First-principles data

BaMnAl3 in Pm-3m, no. 221 by r²SCAN-L -> volume per atom 21.5 Å³/atom
AlBiO4 in Cmmm, no. 65 by MACE-MPA-0 (machine-learned potential) -> volume per atom 11.8 Å³/atom
IrSn in Cmcm, no. 63 by MACE-MPA-0 (machine-learned potential) -> volume per atom 20.0 Å³/atom [observed: IrSn (P63/mmc): volume 19.05 Å³/atom (diffraction)]
CsIF6 in R-3, no. 148 by DFT-PBEsol -> volume per atom 19.6 Å³/atom
FrCuO in Cmcm, no. 63 by r²SCAN+D4 -> volume per atom 26.6 Å³/atom
FeSbSe in P2_1/c, no. 14 by MACE-MPA-0 (machine-learned potential) -> volume per atom 18.0 Å³/atom
PdAs2 in Pa-3 by PET-MAD-S 1.6 (machine-learned potential) -> volume per atom 18.5 Å³/atom [observed: volume 17.87 Å³/atom (diffraction)]
Mg4HfZr3Rh4Ga4 in P-43m by DFT-r2SCAN -> volume per atom 16.9 Å³/atom
Ru2AlGa3 in C2, no. 5 by DFT-HSE06 -> volume per atom 13.9 Å³/atom
Ti6Ge2Pt in P-62m, no. 189 by DFT-PBEsol -> volume per atom 16.0 Å³/atom
SnPtS2Te2 in Imm2, no. 44 by PET-OMat-S (machine-learned potential) -> volume per atom 27.3 Å³/atom
Mn2FePtNi2 in P4mm by PET-OMat-S (machine-learned potential) -> volume per atom 12.9 Å³/atom
CuSn4 in P4/nbm, no. 125 by PET-OMat-S (machine-learned potential) -> volume per atom 24.5 Å³/atom
CsRbTlSb in Imm2, no. 44 by DFT-PBEsol -> volume per atom 41.6 Å³/atom
Ag3Al5 in Cm, no. 8 by EAM (force field) -> volume per atom 16.7 Å³/atom
Ba2HfTiS6 in P4mm, no. 99 by TM -> volume per atom 23.3 Å³/atom